Task: estimate the r²SCAN+rVV10 result for InCsSe₂ (space group C2/c).
Answer: compression modulus 24 GPa

Q: What does DFT (r2SCAN) give for beta-LiAl (space group Fd-3m)?
A: The compression modulus is 50 GPa.

Q: What does r²SCAN+U give for Cs2HfMo3O12 (space group R32)?
A: The compression modulus is 78 GPa.

Task: estimate the r²SCAN+U result for MnLa₂BaO₅ (space group I4/mcm).
Answer: compression modulus 111 GPa

Q: What does r²SCAN+rVV10 give for CuMg2Se6 (space group P-3)?
A: The compression modulus is 61 GPa.

Q: What does r²SCAN+rVV10 give for ordered Cs₀.₅Na₀.₅InTe₂ (space group P4/mcc)?
A: The compression modulus is 21 GPa.

Task: estimate the DFT (PBEsol) result for Ni₃V₁₁Sc₂ (space group P4/mmm).
Answer: compression modulus 174 GPa

Task: estimate the DFT (r2SCAN) result for FeNi3B2 (space group Fmm2).
Answer: compression modulus 257 GPa

Task: estimate the r²SCAN+rVV10 result for MgAl2SnAs4 (space group I-4).
Answer: compression modulus 66 GPa

Q: What does r²SCAN+U give for La2W3O12 (space group C2/c)?
A: The compression modulus is 63 GPa.
When it is measured, the bulk modulus is 63.4 GPa (powder, diamond-anvil-cell XRD to 6 GPa).

Task: estimate the DFT (r2SCAN) result for BiY₄NaTe₄ (space group R3̄m).
Answer: compression modulus 45 GPa

Q: What does DFT (r2SCAN) give for Cu₂AgLaCa₂O₆ (space group P4/mmm)?
A: The compression modulus is 127 GPa.

Q: What does DFT (r2SCAN) give for VCuCs₂Te₃S (space group Pca2₁)?
A: The compression modulus is 14 GPa.

Q: What does DFT (r2SCAN) give for scandium arsenate (ScAsO₄) (space group Cmcm)?
A: The compression modulus is 87 GPa.

Task: estimate the DFT (r2SCAN) result for Ga₂SiAs (space group P4̄m2).
Answer: compression modulus 68 GPa

Task: estimate the DFT (r2SCAN) result for Al₄W (space group Cm).
Answer: compression modulus 126 GPa